{"compound": "Fe₃PdNi₁₂", "space_group": "P4/mmm", "system": "shear strain of +3% between the [001] and [110] directions", "method": "DFT (PBEsol)", "calculated energy band gap [eV]": 0.00}
{"compound": "MnCo₄Pt", "space_group": "P2/m", "system": "+4.5% [100] uniaxial strain, lateral dimensions fixed", "method": "DFT (r2SCAN)", "density of states within about 0.2 eV of the Fermi energy [states/eV per atom]": 0.665, "spin polarization P close to the Fermi level [%]": -52.95, "largest atomic spin magnetic moment [Bohr magnetons]": 3.640}
{"compound": "WMoO6", "system": "sheet", "method": "DFT (PBEsol)", "remark": "doubtful", "electron affinity (EA) [eV]": 7.69}
{"compound": "Mn₂FeMoO₆", "space_group": "R3", "method": "DFT (PBEsol)", "remark": "doubtful", "density of states within about 0.2 eV of the Fermi energy [states/eV per atom]": 0.583, "spin polarization P close to the Fermi level [%]": -59.10}
{"compound": "metacinnabar (HgS)", "method": "PET-OMat-S (machine-learned potential)", "total-energy difference E − E_P3m1 [meV per atom]": -0.12}
{"compound": "Mg2SnGeP4", "space_group": "I-4", "method": "WC", "ΔH_f [eV per atom]": -0.31}
{"compound": "Na₄AuI₂Cl", "space_group": "P-1", "method": "DFT (PBEsol)", "electron band mass [mₑ]": 0.34}
{"compound": "Sc₆PtTe₂", "space_group": "P-62m", "method": "HISS+SOC", "density of states within about 0.2 eV of the Fermi energy [states/eV per atom]": 0.718}
{"compound": "ordered Ti₂Al₀.₅Ga₀.₅", "space_group": "Cmmm", "system": "with the lattice vectors of V₄AlGa", "method": "DFT (r2SCAN)", "⟨d_NN⟩ [Å]": 2.617, "mean distance d_avg of the 9 nearest atoms from the Ti site [Å]": 2.652}
{"compound": "Ta₇Ge", "space_group": "Pm-3", "method": "PET-OMat-S (machine-learned potential)", "speed of sound (longitudinal, polycrystalline) [km s⁻¹]": 4.178, "v_t (polycrystal) [km s⁻¹]": 2.049, "Θ_D (elastic) [K]": 261.2}
{"compound": "SO₂Cl₂", "space_group": "Fdd2", "system": "pressurized to 1 GPa", "method": "r2SCAN+rVV10", "remark": "doubtful", "electron band mass [mₑ]": 1.67}
{"compound": "NiO", "space_group": "R-3m", "system": "-0.75% [1-100] uniaxial strain", "method": "rigid-ion Morse (force field)", "E_strained − E_unstrained [meV per atom]": 0.493, "σ (uniaxial, tension positive) [GPa]": -2.257}
{"compound": "C₁₂H₁₂S₄", "space_group": "P2₁/c", "system": "pressurized to 6 GPa", "method": "TASK", "directionally averaged hole effective mass (harmonic mean) [mₑ]": 0.569}
{"compound": "ZrCrPt₆", "space_group": "P4/mmm", "method": "DFT (PBEsol)", "net spin moment [Bohr magnetons per atom]": 0.36}
{"compound": "ordered Ta₁.₅Nb₀.₅O₅", "space_group": "Cm", "method": "hybrid DFT (HSE06)", "remark": "doubtful", "directionally averaged hole effective mass (harmonic mean) [mₑ]": 2.054}
{"compound": "Hf₃Sn", "space_group": "Pm-3m", "method": "DFT (r2SCAN)", "589 nm refractive index": 2.300, "extinction coefficient κ (λ = 193 nm)": 2.581}
{"compound": "NpN", "space_group": "P6₃/mmc", "method": "hybrid DFT (HSE06)", "remark": "doubtful", "V/N [Å3/atom]": 16.2}
{"compound": "BiSeI", "space_group": "P2₁/m", "expt.": "BiSeI (Pnma): volume 32.34 Å³/atom (293 K, diffraction)", "method": "optPBE-vdW", "V/N [Å3/atom]": 37.7}
{"compound": "Nb6WSi", "space_group": "Pm-3", "method": "hybrid DFT (HSE06)", "ΔH_f [eV per atom]": -0.24}
{"compound": "ordered In₀.₄Ga₀.₆As₀.₆Sb₀.₄", "space_group": "R3m", "system": "-0.75% [0001] uniaxial strain", "method": "DFT (r2SCAN)", "mean strain normal to the load axis [%]": 0.163}
{"compound": "TaCoGa₂", "space_group": "Cmcm", "method": "DFT (PBEsol)", "ΔH_f [eV per atom]": -0.26}
{"compound": "ordered FrNa₀.₅Li₀.₅Se", "space_group": "P-4m2", "system": "-3% [100] uniaxial strain", "method": "hybrid DFT (HSE06)", "calculated direct gap E_g,dir [eV]": 2.704, "median optical excitation energy [eV]": 6.485, "E_strained − E_unstrained [meV per atom]": 2.574, "σ (uniaxial, tension positive) [GPa]": -0.826}
{"compound": "HgF", "space_group": "I4/mmm", "system": "pressurized to 1 GPa", "method": "optPBE-vdW", "lowest optical-branch frequency at the BZ center (negative for an imaginary mode) [cm⁻¹]": 42.05}
{"compound": "Hf₃Pd₄Si₄", "space_group": "Immm", "method": "hybrid DFT (HSE06)", "V/N [Å3/atom]": 15.8}